Task: estimate the r²SCAN+rVV10 result for Li2Ca3Mg2Al2N6 (100) (space group P21/c).
Answer: specific surface energy 1.66 J/m^2

Q: What does r²SCAN give for La4Be61Si6 (space group P321)?
A: The bulk modulus K is 109 GPa.

Task: estimate the DD-r²SCANH with spin-orbit coupling result for Sn3Se2S (space group Pnma).
Answer: excess of the smallest direct bandgap over the fundamental bandgap at the DD-r2SCANH level 0.21 eV

Q: What does r²SCAN give for RaSmCdPSe2 (space group Cmcm)?
A: The formation energy from the elements is -1.62 eV per atom.

Q: What does r²SCAN+rVV10 give for the (110) surface of Mg3In2Sn3As8 (space group P-42m)?
A: The specific surface energy is 0.73 J/m^2.

Q: What does HSE06 give for K2S3O10 (space group P-1)?
A: The calculated minimum direct band gap is 7.33 eV.

Task: estimate the HSE06 result for Ti4V2O9 (space group P-3c1).
Answer: net spin moment 0.00 Bohr magnetons per atom

Task: estimate the r²SCAN result for AgCu2Se2 (101) (space group P-421m).
Answer: WF 5.42 eV

Q: What does r²SCAN give for Ba2V2Te2O11 (100) (space group P21/m)?
A: The specific surface energy is 0.52 J/m^2.

Task: estimate the HSE06 result for Ti2GeO6 (space group Ibam).
Answer: calculated Eg 5.67 eV

Q: What does r²SCAN give for CsSc3Th2Se6 (space group R-3m)?
A: The volume per atom is 25.2 A^3/atom.

Task: estimate the r²SCAN+D4 result for 1T-hafnium disulfide.
Answer: formation energy from the elements -1.81 eV per atom

Q: What does r²SCAN+rVV10 give for RbCuSiS3 (space group C2/m)?
A: The volume per atom is 25.6 A^3/atom.

Task: estimate the r²SCAN result for the (111) surface of Bi2WO6 (space group Aea2).
Answer: specific surface energy 0.66 J/m^2

Q: What does r²SCAN give for Ba8Ca2V6O25 (10-10) (space group P3) (remark: perhaps lowered by a distortion)?
A: The specific surface energy is 0.65 J/m^2.

Q: What does r²SCAN0 give for BeAl15Hf7VO40 (space group P1)?
A: The net spin moment is 0.00 Bohr magnetons per atom.

Q: What does r²SCAN+rVV10 give for the (11-1) surface of AcTe2 (space group P21/c)?
A: The specific surface energy is 0.66 J/m^2.

Q: What does r²SCAN give for Rb9Cu9W2S13 (space group P21)?
A: The mass density is 3.50 g/cm3, the energy relative to competing phases is 41 meV/atom and the cohesive energy is 3.77 eV per atom.

Task: estimate the r²SCAN result for LaRuIrSi2 (space group I-4m2).
Answer: formation energy from the elements -1.06 eV per atom

Q: What does r²SCAN+rVV10 give for Ag2BeSiSe2S2 (space group P1)?
A: The G is 19 GPa and the elastic modulus (E) is 53 GPa.

Q: What does r²SCAN, against HSE06's band edges give for interstitial gold (Au_i) in ordered In1.5Ga0.5O3 (space group R-3)?
A: The ionization energy of the deepest defect level, measured from the nearer band edge is 1.03 eV.

Q: What does r²SCAN give for Ra2InSb2F (100) (space group P42/mcm)?
A: The ionisation energy is 3.53 eV.

Q: What does r²SCAN give for ScNi3 (120) (space group Pmc21)?
A: The specific surface energy is 2.15 J/m^2.

Task: estimate the r²SCAN+rVV10 result for Mg3WN4 (space group Pm).
Answer: mass density 5.06 g/cm3, energy relative to competing phases 27 meV/atom and cohesive energy 5.21 eV per atom

Q: What does r²SCAN+rVV10 give for hexachlorobenzene (C6Cl6)?
A: The mass density is 2.20 g/cm3, the energy relative to competing phases is 70 meV/atom and the cohesive energy is 4.64 eV per atom.

Q: What does r²SCAN give for Gd2O3 (space group P63mc)?
A: The volume per atom is 14.3 A^3/atom.
In experiments on Gd2O3 (Ia-3), the volume is 15.70 Å³/atom (diffraction).

Q: What does r²SCAN+rVV10 give for spinel Lu2CdSe4?
A: The bulk modulus K is 63 GPa.

Q: What does r²SCAN give for CoNi3Pt2 (space group C2/m)?
A: The energy relative to competing phases is 44 meV/atom and the D(EF) is 0.83 per eV per atom.

Q: What does HSE06 give for CaGa2N2 (space group R-3m)?
A: The calculated Eg is 2.35 eV.

Task: estimate the r²SCANh result for AgSc31Se32S16 (space group P1).
Answer: volume per atom 23.1 A^3/atom

Task: estimate the r²SCAN result for Ni5Pd3 (space group R-3m).
Answer: formation energy from the elements 0.05 eV per atom

Task: estimate the r²SCAN result for Cs2Au (110) (space group P42/mnm) (slab: large).
Answer: ΔE_OH* (r2SCAN) -1.44 eV